First-principles data

PBE run on ScAlN2 in R-3m, C substituting for N, 1 in 14 (remark: doubtful) finished: net μ_spin per cell = 0.143 Bohr magnetons, highest spin moment of any atom = 0.043 Bohr magnetons
LDA run on MnZn in Pm-3m, (110) surface, 4.2 Å film (remark: not the ground state) finished: γ_surf = 2.51 J/m^2
LDA run on Sb2SeTe2 in R3m, sheet, N = 2 layers (remark: doubtful) finished: E_vac − E_CBM = 4.40 eV
HSE06 run on LaBiI6, sheet finished: valence band maximum below the vacuum level = 7.36 eV
optB88-vdW run on Au2AgSn in Cmcm, (001) surface, 7.4 Å film finished: work function Φ = 4.86 eV
revPBE run on BaPbZr2O6 in P4/mmm finished: cell volume per atom = 15.1 A^3/atom
PBE run on ordered Hf0.2Zr0.8N in C2/m, neutral Zr vacancy (site 1 of 2), supercell size: 30 atoms, reference: pure elements finished: ΔEf = 2.39 eV
r2SCAN run on Ti3CrN4(010) slab in C2/m, 4.4 Å thick film (remark: doubtful: it includes the strain energy of another functional's geometry) finished: γ_surf = 3.03 J/m^2
r2SCAN run on Mo(110) slab, 4.5 Å thick film finished: electronic density of states near the Fermi level (within about 0.2 eV) = 0.977 states/eV per atom
r2SCAN run on chalcopyrite BeSiAs2(110) slab, 3.8 Å thick film finished: E_vac − E_CBM = 4.33 eV
PBEsol run on LaCu2(11-20) slab in P6/mmm, 8.5 Å thick film finished: computed electronic band gap = 0.00 eV
PBEsol run on CaZn2Sb2 in P-3m1, (11-20) surface, 6.7 Å film finished: computed electronic band gap = 0.82 eV [lab value: bulk CaZn2Sb2 (P-3m1): band gap 0.26 eV (polycrystal, thermal gap from the Seebeck maximum)]
r2SCAN+rVV10 run on HfZrSi2C4 in Cm finished: computed electronic band gap = 0.81 eV
PBE run on NbMoAs2 in Imm2, (100) surface, 6.7 Å film (remark: doubtful: it includes the strain energy of another functional's geometry) finished: γ_surf = 1.87 J/m^2
rev-vdW-DF2 run on CrCl3 in P3_212, sheet, 1 layer thick finished: mean NN distance = 2.342 Å, thickness between the outermost atoms = 2.669 Å, lattice parameter along the a axis = 5.952 Å
LDA run on TiWGe2Si2(110) slab in F222, 4.1 Å thick film finished: computed electronic band gap = 0.00 eV
rev-vdW-DF2 run on CdCl2-type NiCl2, sheet, N = 4 layers finished: valence band maximum below the vacuum level = 6.64 eV
MACE-MPA-0+D3(BJ) (machine-learned potential) run on ordered In0.5Ga0.5As in P3m1, Si-on-As substitution (next to 1 Ga and 3 In), 1 out of 18 finished: substitution energy = 1.12 eV
HSE06 run on Si finished: computed electronic band gap = 1.20 eV [lab value: band gap 1.1 eV (diamond structure, 0 K)]
SevenNet-0 (machine-learned potential) run on MnFeGaAs in P21 finished: lowest Γ-point phonon frequency excluding acoustic modes (imaginary reported as negative) = 82.81 1/cm
r2SCAN+rVV10 run on MgCd3Zn4O8 in Cm, neutral Zn vacancy (site 1 of 3), 32-atom cell, from the pure elements (remark: doubtful: it includes the strain energy of another functional's geometry) finished: ΔEf = 6.27 eV
PET-OMat-S (machine-learned potential) run on HfVO4(001) slab in P2_1/c, 10.2 Å thick film finished: γ_surf = 1.12 J/m^2
r2SCAN run on trirutile-type Li2TiF6(001) slab, 9.1 Å thick film finished: γ_surf = 0.31 J/m^2
PBEsol run on TaInSe2(11-20) slab in P-6m2, 8.5 Å thick film finished: γ_surf = 1.00 J/m^2
PBE run on TiSiC2(11-20) slab in R3m, 6.3 Å thick film finished: E_vac − E_CBM = 3.19 eV
PBEsol run on Pb4SSeTe2(010) slab in C2/m, 8.8 Å thick film finished: E_vac − E_CBM = 3.78 eV
PBE run on Ni3In2Sb2 in C2/m finished: lowest Γ-point phonon frequency excluding acoustic modes (imaginary reported as negative) = 85.24 1/cm
PBE run on Cd3HgZnTe5(11-20) slab in R3m, 6.9 Å thick film finished: E_vac − E_CBM = 3.94 eV
PBE run on Zr4C3N in Pm-3m, neutral Zr vacancy (next to 6 C), 32-atom simulation cell finished: average outward breathing displacement of the defect's nearest neighbours = 0.080 Å, largest host-atom relaxation distance = 0.080 Å
PBE+D3(BJ) run on BiSb3Se3Te3 in Cm, S substituting for Se (site 2 of 3), 1 in 9 finished: computed largest energy gap near the Fermi level = 0.288 eV, computed HOMO-LUMO gap = 0.288 eV
PBEsol run on stishovite (SiO2) in P42/mnm, (100) surface, 8.4 Å film finished: γ_surf = 1.29 J/m^2 [lab value: SiO2 (amorphous): mean surface energy 0.259 J/m² (296 K, surface enthalpy, dried precipitated silica gel, heat of solution calorimetry)]
SevenNet-0 (machine-learned potential) run on WMo3S8 in Pmm2, neutral S vacancy (site 4 of 4), 24-atom cell, from the pure elements (remark: doubtful: it includes the strain energy of another functional's geometry) finished: ΔEf = 2.49 eV